DFT results

monoclinic La₂YScO₆ (Pm) / GGA-PBE / cell length a 6.343 Å / lattice parameter b 4.048 Å / c-axis lattice parameter 6.758 Å / density 5.029 g/cm³ / average nearest-neighbor distance 2.159 Å / angle between the a and c axes of the conventional cell 105.0 °
rhombohedral Mg₂Ni₃P (R3̄m) / GGA-PBE / cell length a 4.989 Å / c-axis lattice parameter 10.85 Å / density 5.445 g/cm³ / average nearest-neighbor distance 2.432 Å; vs measured: a = 4.971, c = 10.961 Å (X-ray diffraction)